Formula & Symmetry & Theory & Remark & Heat of formation [eV/atom] & lab value \\
\hline
ZrPt7Si2 & I4/mmm & optPBE-vdW & doubtful: it includes the strain energy of another functional's geometry & -0.82 & - \\
alpha-Cu$_{4}$Ti & - & OFR2 & doubtful: it includes the strain energy of another functional's geometry & -0.09 & Cu4Ti (Pnma): formation enthalpy -27.65 kJ/mol (calorimetry) \\
tetragonal TlZn$_{2}$AgS$_{4}$ & I$\bar{4}$2m & MACE-MPA-0 (machine-learned potential) & - & -0.46 & - \\
monoclinic InSbTe$_{3}$ & P2/m & PET-MAD-S 1.6 (machine-learned potential) & doubtful: it includes the strain energy of another functional's geometry & -0.28 & - \\
RbLiZnO2 & I-4m2 & r²SCAN+D3(BJ) & - & -1.73 & - \\
orthorhombic Cu$_{2}$Ti & Cmcm & SCAN+rVV10 & doubtful: it includes the strain energy of another functional's geometry & -0.16 & - \\
monoclinic MoNbAs$_{2}$ & Pc & LDA & doubtful: it includes the strain energy of another functional's geometry & -0.50 & - \\
monoclinic Au$_{5}$AgCuPd & C2/c & PBEsol & doubtful: it relaxed to a cell whose proportions differ from the given one's by over 8% & -0.05 & - \\